First-principles data

trigonal AlGeSe3 (P-31m) by r²SCAN+D4 => theoretical density 4.73 g cm⁻³, energy above the convex hull of competing phases 12 meV atom⁻¹
cubic Ca6HfO8 (Fm-3m) by r²SCAN0 => heat of formation -3.36 eV per atom
triclinic Li2Mg2Ag5 (P-1) by r2SCAN meta-GGA => shear modulus μ 24 GPa, Young's modulus 64 GPa
orthorhombic SrBrCl (Pnma) by r2SCAN meta-GGA => total magnetic moment per atom 0.00 Bohr magnetons per atom
orthorhombic WCr (Cmmm) by r2SCAN meta-GGA => heat of formation 0.17 eV per atom
orthorhombic InSe (Pnnm) by HSE06 hybrid DFT => theoretical bandgap energy 1.17 eV [experiment: InSe (phase not stated): band gap 1.2 eV (approximate)]
tetragonal Y3MgRu2 (P4/mmm) by r2SCAN meta-GGA => bulk modulus B0 68 GPa
rhombohedral NaTbSe2 (R-3m), (10-14) face by HSE06, as a correction to r²SCAN+rVV10 (remark: about 1.8 eV less on a face of like energy; 4f levels left out) => HSE06-calculated ionization energy (IE) 5.49 eV, electron affinity (EA) from the HSE06 hybrid functional 2.90 eV
tetragonal LaAsO4 (I41/a), (001) face by band alignment in G0W0 (on r²SCAN's bands) => ionisation potential of the most stable crystal face from one-shot GW 8.85 eV, G0W0 electron affinity of the most stable surface 1.08 eV
orthorhombic Zr3B4 (Immm) by r2SCAN meta-GGA => shear modulus μ 169 GPa, Young's modulus 395 GPa
rock-salt SnTe by r²SCAN+rVV10 => volume 31.9 Å^3/atom [experiment: volume 31.45 Å³/atom (diffraction)]
LiAgMgI4 (I-4), (001) surface by r2SCAN meta-GGA => VBM depth below vacuum 6.57 eV